| Formula | Space group | Case | Theory | Remark | Result | experimental value |
|---|---|---|---|---|---|---|
| anatase TiO2 | I41/amd | - | PET-MAD-S 1.6 (machine-learned potential) | - | volume 11 Å3/atom | volume 11.36 Å³/atom (diffraction) |
| rocksalt silver monochloride | - | -1% biaxial strain in the (111) plane | GFN1-xTB (tight binding) | - | volume 22 Å3/atom | unstrained AgCl (Fm-3m): volume 21.33 Å³/atom (diffraction) |
| Cs₃Na₂Cl₅ (cesium sodium chloride) | P4/mmm | - | r2SCAN+D4 | doubtful: it includes the strain energy of another functional's geometry | formation enthalpy -2.1 eV per atom | - |
| FeCoSi₄ (iron cobalt silicide) | Fd-3m | - | MACE-MPA-0 (machine-learned potential) | - | volume 13 Å3/atom | - |
| BiSbSe3 | R3m | -1.5% uniaxial strain along [11-20] | PBE+D3(BJ) | - | volume 27 Å3/atom | - |
| Ge₃Sn₃N₈ | R-3m | - | GGA-PBEsol | - | calculated minimum direct energy gap 0.505 eV | - |
| Bi₄SeTe₅ | - | two-dimensional structure | PBEsol+D3 | - | calculated minimum direct energy gap 1.227 eV | - |
| In₃Al₃N₂As₄ | P3m1 | on the lattice of In3Al3N2P4 | GGA-PBEsol | - | average nearest-neighbor distance ⟨d_NN⟩ 2.233 angstrom; average As-site bond length (4 nearest neighbors) 2.428 angstrom | - |
| Sr₂NBr (strontium nitride bromide) | R-3m | - | GGA-PBEsol | - | static dielectric constant 15 | - |
| Li-Au compound LiAu₂ | P-3m1 | - | WC | - | DOS near E_F (about ±0.2 eV) 0.253 states/eV per atom; mean magnitude of the group velocity on the Fermi surface 11.95 10⁵ m/s | - |
| Ti-Ru compound Ti₃Ru₅ | Im-3m | on the lattice of Ti3Fe5 | GGA-PBE | - | DOS near E_F (about ±0.2 eV) 0.883 states/eV per atom; degree of spin polarisation around E_F -8.80 %; largest single-site spin moment (m_max) 0.538 μ_B | - |
| Rh-Ni-Al compound RhNiAl₂ | P4/mmm | -3.6% biaxial strain in the (001) plane | PET-OMat-S (machine-learned potential) | - | E_strained − E_unstrained 16.45 meV per atom; mean in-plane stress (negative in compression) -5.860 GPa | - |
| CuPt-ordered Ga₂PAs | - | - | GGA-PBEsol | - | Hill shear modulus 48.09 GPa; E_VRH 119.4 GPa; C11 149.4 GPa; C12 45.14 GPa; C13 36.05 GPa | - |
| BaSrHfTiO₆ | Pmmm | - | SevenNet-0 (machine-learned potential) | - | formation enthalpy -3.3 eV per atom | - |
| CsNC | Amm2 | - | PBEsol+D3(BJ) | - | harmonic mean of the directional hole effective masses 1.687 mₑ | - |
| Ni₂SeS | P-6m2 | - | GGA-PBE | - | volume 14 Å3/atom | - |
| GeBiGa₃Te₇ | P3m1 | +1.5% biaxial strain in the (0001) plane, other dimensions held | r2SCAN+rVV10 | - | E_strained − E_unstrained 4.080 meV per atom; mean in-plane stress (negative in compression) 1.445 GPa | - |
| BaSrTi₂O₆ (BST 50/50) | I4mm | - | GGA-PBEsol | - | CBM effective mass 0.58 mₑ | - |
| Pt-Hg-In compound PtHgIn | P3m1 | P3m1 order with 67% unlike pairs | r²SCAN | - | formation enthalpy -0.3 eV per atom | - |
| Pb2TeS | P4/mmm | - | MS2 | doubtful: it includes the strain energy of another functional's geometry | formation enthalpy -0.4 eV per atom | - |
| TiVC₂ (titanium vanadium carbide) | P4/mmm | - | GGA-PBE | doubtful: it includes the strain energy of another functional's geometry | formation enthalpy -0.7 eV per atom | - |
| Ag₃ClBr₂ | P-3m1 | - | GFN1-xTB (tight binding) | - | C33 57.87 GPa; C44 17.65 GPa | - |
| GeSi₂N₄ | P2₁/m | at 10 GPa | GGA-PBEsol | doubtful | CBM effective mass 0.49 mₑ | - |
| Sr₂AlNbO₆ (strontium aluminum niobate) | P4/mmm | -0.75% uniaxial strain along [100] | GGA-PBEsol | - | calculated energy gap 0.5 eV | - |